cubic Ta (space group #229) | PBE | unit-cell parameter a: 3.319 angstrom | mass per unit volume: 16.44 g/cm3 | average nearest-neighbour interatomic distance: 2.874 angstrom | shortest Ta nearest-neighbour distance: 2.874 angstrom | largest Ta–ligand distance in the first coordination shell: 2.874 angstrom; vs measured: a = 3.303 Å (293 K, X-ray diffraction), density = 16.654 g/cm³ (at STP)
orthorhombic Ba₂SI₂ (space group #72) | PBE | unit-cell parameter a: 8.704 angstrom | length of lattice vector b: 13.49 angstrom | c lattice constant: 7.856 angstrom | mass per unit volume: 4.036 g/cm3 | average nearest-neighbour interatomic distance: 3.210 angstrom | shortest Ba nearest-neighbour distance: 2.992 angstrom
tetragonal ordered Cd₀.₅Zn₀.₅S (space group #115), +1% uniaxial strain parallel to [110] | LDA | unit-cell parameter a: 3.902 angstrom | c lattice constant: 5.584 angstrom | mass per unit volume: 4.726 g/cm3 | average nearest-neighbour interatomic distance: 2.359 angstrom | shortest Cd nearest-neighbour distance: 2.487 angstrom | largest Cd–ligand distance in the first coordination shell: 2.487 angstrom
hexagonal ZrCo₆Ge₆ (space group #191) | PBE | unit-cell parameter a: 5.067 angstrom | c lattice constant: 7.773 angstrom; vs measured: a = 5.061, c = 7.808 Å (diffraction)
hexagonal ZrTiMoC (space group #187) | PBEsol | unit-cell parameter a: 3.044 angstrom | c lattice constant: 14.50 angstrom | mass per unit volume: 7.055 g/cm3 | average nearest-neighbour interatomic distance: 2.346 angstrom
hexagonal ordered Sn₀.₅Si₀.₅O₂ (space group #173) | PBE | unit-cell parameter a: 5.385 angstrom | c lattice constant: 9.457 angstrom | mass per unit volume: 2.948 g/cm3 | average nearest-neighbour interatomic distance: 1.688 angstrom | shortest O nearest-neighbour distance: 1.626 angstrom | largest O–ligand distance in the first coordination shell: 1.650 angstrom
calcite-type VBO₃ | PBEsol | unit-cell parameter a: 4.598 angstrom | c lattice constant: 14.39 angstrom | mass per unit volume: 4.150 g/cm3 | average nearest-neighbour interatomic distance: 1.509 angstrom | shortest O nearest-neighbour distance: 1.384 angstrom | largest O–ligand distance in the first coordination shell: 1.384 angstrom; vs measured: a = 4.573, c = 14.32 Å (diffraction)
orthorhombic LaYCo₂Ge₄ (space group #71) | PBE | unit-cell parameter a: 4.234 angstrom | length of lattice vector b: 8.752 angstrom | c lattice constant: 15.94 angstrom
spinel Y₂CdS₄, external pressure of 1.5 GPa | r²SCAN | unit-cell parameter a: 11.17 angstrom | mass per unit volume: 3.988 g/cm3 | average nearest-neighbour interatomic distance: 2.595 angstrom | shortest Y nearest-neighbour distance: 2.722 angstrom | largest Y–ligand distance in the first coordination shell: 2.722 angstrom | volumetric strain: -2.078 %; vs measured: Y2CdS4 (spinel, Fd-3m) at ambient pressure: a = 11.196 Å, density = 3.94 g/cm³ (X-ray density)
KTiPBr (space group R3m) | PBEsol | unit-cell parameter a: 3.779 angstrom | c lattice constant: 22.75 angstrom | mass per unit volume: 3.502 g/cm3 | average nearest-neighbour interatomic distance: 2.708 angstrom
NiMn (space group P4/mmm) | PBEsol | unit-cell parameter a: 2.478 angstrom | c lattice constant: 3.572 angstrom | mass per unit volume: 8.600 g/cm3 | average nearest-neighbour interatomic distance: 2.478 angstrom | shortest Ni nearest-neighbour distance: 2.478 angstrom | largest Ni–ligand distance in the first coordination shell: 2.502 angstrom; vs measured: a = 2.61, c = 3.49 Å (diffraction)
trigonal TaMoS₃Se (space group #156), -2% uniaxial strain parallel to [11̄00] | rev-vdW-DF2 | unit-cell parameter a: 3.233 angstrom | c lattice constant: 12.47 angstrom | mass per unit volume: 6.564 g/cm3 | average nearest-neighbour interatomic distance: 2.449 angstrom | shortest Ta nearest-neighbour distance: 2.435 angstrom | largest Ta–ligand distance in the first coordination shell: 2.588 angstrom
orthorhombic BaSrHf₂O₆ (space group #44), external pressure of 20 GPa | r²SCAN | unit-cell parameter a: 5.652 angstrom | length of lattice vector b: 7.950 angstrom | c lattice constant: 5.708 angstrom | mass per unit volume: 8.778 g/cm3 | average nearest-neighbour interatomic distance: 2.118 angstrom
orthorhombic Zr₃MoN₄ (space group #65), +0.75% uniaxial strain parallel to [010] | PBEsol | unit-cell parameter a: 6.290 angstrom | length of lattice vector b: 9.040 angstrom | c lattice constant: 3.188 angstrom | mass per unit volume: 7.796 g/cm3 | average nearest-neighbour interatomic distance: 2.239 angstrom | shortest N nearest-neighbour distance: 2.239 angstrom
rhombohedral BiFeO₃, external pressure of 2.5 GPa | PBE | unit-cell parameter a: 5.590 angstrom | c lattice constant: 13.81 angstrom | mass per unit volume: 8.340 g/cm3 | average nearest-neighbour interatomic distance: 2.024 angstrom; vs measured: BiFeO3 (R3c) at ambient pressure: density = 8.39 g/cm³ (polycrystal, X-ray); BiFeO3 (R3c) at ambient pressure: a = 5.579, c = 13.869 Å (298 K, diffraction)
monoclinic ordered In₀.₇₅Al₀.₂₅N (space group #6), +1.5% biaxial strain parallel to (001) | r²SCAN | unit-cell parameter a: 5.640 angstrom | length of lattice vector b: 3.469 angstrom | c lattice constant: 5.902 angstrom | mass per unit volume: 6.147 g/cm3 | average nearest-neighbour interatomic distance: 2.032 angstrom | shortest N nearest-neighbour distance: 1.901 angstrom
cubic Mg₁₃Ni₁₂Al₄ (space group #217) | PBE | unit-cell parameter a: 9.553 angstrom
CuInTe2 (space group I-42d) | PBEsol | unit-cell parameter a: 6.182 angstrom | c lattice constant: 12.39 angstrom | mass per unit volume: 6.079 g/cm3 | average nearest-neighbour interatomic distance: 2.620 angstrom | shortest In nearest-neighbour distance: 2.817 angstrom | largest In–ligand distance in the first coordination shell: 2.817 angstrom; vs measured: a = 6.179, c = 12.36 Å (tetragonal), density = 6.1 g/cm³ (chalcopyrite)
rhombohedral Lu₂Zn₁₇ (space group #166), +2.4% biaxial strain parallel to (0001) | PBEsol | unit-cell parameter a: 8.960 angstrom | c lattice constant: 12.67 angstrom | mass per unit volume: 8.264 g/cm3 | average nearest-neighbour interatomic distance: 2.578 angstrom | shortest Zn nearest-neighbour distance: 2.513 angstrom | largest Zn–ligand distance in the first coordination shell: 3.159 angstrom; vs measured: unstrained Lu2Zn17 (R-3m): a = 8.922, c = 13.102 Å (diffraction structure determination)
orthorhombic CaMnO₃ (space group #62), in the ferromagnetic phase | r²SCAN | unit-cell parameter a: 5.293 angstrom | length of lattice vector b: 7.446 angstrom | c lattice constant: 5.256 angstrom | mass per unit volume: 4.586 g/cm3 | average nearest-neighbour interatomic distance: 1.985 angstrom; vs measured: CaMnO3 (Pnma): a = 5.275, b = 7.457, c = 5.267 Å (X-ray powder diffraction, on the paper's own axes)
tetragonal Cs₂CuAsBr₆ (space group #123), external pressure of 3 GPa | PBEsol | unit-cell parameter a: 5.147 angstrom | c lattice constant: 10.33 angstrom | mass per unit volume: 5.363 g/cm3 | average nearest-neighbour interatomic distance: 2.765 angstrom | shortest As nearest-neighbour distance: 2.573 angstrom | largest As–ligand distance in the first coordination shell: 2.603 angstrom
In2CrFe3O9 (space group Ama2) | PBE+U | unit-cell parameter a: 12.22 angstrom | length of lattice vector b: 5.772 angstrom | c lattice constant: 10.01 angstrom
orthorhombic CuBiF₄ (space group #65), external pressure of 12 GPa | PBEsol (remark: doubtful) | unit-cell parameter a: 6.215 angstrom
monoclinic ordered In₀.₄Ga₀.₆As (space group #5) | PBEsol | unit-cell parameter a: 13.00 angstrom | length of lattice vector b: 5.834 angstrom | c lattice constant: 9.195 angstrom | mass per unit volume: 5.458 g/cm3 | average nearest-neighbour interatomic distance: 2.490 angstrom | lattice parameter β (conventional cell): 134.8 °